Calculated properties

Calculations on Ba3ZrRu2O9 (P63/mmc) with revTPSS yield a near-Fermi-level density of states (DOS, window half-width ≈ 0.4 eV) of 0.467 states/eV per atom. With LDA, we obtain for a film, in (111) orientation, of YbPb3 (~8 Å thick, outermost Pb replaced by In) (remark: 4f levels left out) a calculated E_gap of 0.00 eV. Calculations on LaGa6 (P4/nbm) with PBEsol yield an a-axis length of 5.974 Å, a lattice parameter c of 7.679 Å, a calculated density of 6.752 g/cm^3, an average distance from each atom to its closest neighbor of 2.582 Å and a smallest interatomic separation of 2.485 Å. As measured, it has a = 6.104, c = 7.705 Å (X-ray diffraction). With PBEsol, we obtain for Ta2MoMn (110) (P4/mmm) (film thickness 4.4 Å) a workfunction of 4.55 eV. With HSE12, we obtain for a lead atom occupying a silver lattice site (PbAg) (site 2 of 2) in Ba2Ag2Se3 (P-1) (1/8 substitution) a calculated largest energy gap near the Fermi level of 1.146 eV, a calculated gap between the highest occupied and lowest unoccupied levels of 1.016 eV, a net spin magnetization integrated over the cell of 1 μB and a highest spin magnetic moment among all atomic sites of 0.238 μB. With HSE06, we obtain for Pt2Cu (100) (Cmcm) (film thickness 3.8 Å) a near-Fermi-level density of states (DOS, window half-width ≈ 0.2 eV) of 0.721 states/eV per atom. Calculations on a neutral zirconium vacancy (VZr) (next to 12 Mn and 4 Zr) in Zr3Mn8Ga (P3m1) (36-atom supercell) with PBEsol (remark: doubtful) yield a near-Fermi-level density of states (DOS, window half-width ≈ 0.4 eV) of 1.190 states/eV per atom, a spin polarisation near the Fermi level of 2.24 %, a net spin magnetization integrated over the cell of 1.239 μB and a highest spin magnetic moment among all atomic sites of 0.894 μB. Calculations on ordered In0.5Ga1.5NAs (R3m) with PET-MAD-S 1.6 (machine-learned potential) yield a lowest optical phonon frequency at Γ (imaginary shown as negative) of 42.17 cm⁻¹. With SCAN+rVV10, we obtain for Mg2Zn6Sn4SO15 (Cm) a calculated largest energy gap near the Fermi level of 1.691 eV and a calculated gap between the highest occupied and lowest unoccupied levels of 1.691 eV. With r2SCAN, we obtain for AgInSe2 (P21) a ΔHf of -0.49 eV atom⁻¹. Experimentally, AgInSe2 (I-42d) has a formation enthalpy of -241.8 kJ/mol. With HSE06, we obtain for a zinc atom occupying an aluminum lattice site (ZnAl) in a sheet of AlCl3 (1/8 substitution) an ionization potential (IP) of 8.51 eV. With N12, we obtain for Hf substituting for V in wolframite-type InVO4 (P2/c) (1 in 4) a net spin magnetization integrated over the cell of 0.998 μB and a highest spin magnetic moment among all atomic sites of 0.410 μB.